Simulation summary

formula & space group & functional & result & experiment \\
\hline
inverse spinel Fe2TiO4 & #74 & optB88-vdW & spin moment at the Fe site 3.17 μB & Fe2TiO4 (phase not stated): ordered moment 4.2 μB (for Fe, 4.2 K) \\
zabuyelite (Li2CO3) & #15 & DFT-r2SCAN & unit cell dimension a 8.326 Å; length of lattice vector b 4.980 Å; length of lattice vector c 6.145 Å; ∠(a, c) 114.30 degrees & a = 8.345, b = 4.975, c = 6.16 Å (4 K, neutron powder diffraction, on the paper's own axes) \\
Li & Im-3m & r2SCANh & mean atomic volume 21.0 Å³ per atom & volume 21.61 Å³/atom (293 K, diffraction) \\
EuCd2P2 & #164 & DFT-PBE & formation energy -0.63 eV atom⁻¹ & - \\
MoI2 & Cmce & vdW-DF-cx & spin moment at the Mo site 0.00 μB & - \\
SrMgF4 & P21 & revTPSS & mean atomic volume 13.5 Å³ per atom & volume 13.31 Å³/atom (298 K, diffraction) \\
SiS2-type BeCl2 & - & r2SCAN+D4 & formation energy -1.69 eV atom⁻¹ & formation enthalpy -494 kJ/mol (SiS2 type) \\
delta′-LiAl3 & - & vdW-DF2 & incompressibility 52 GPa & - \\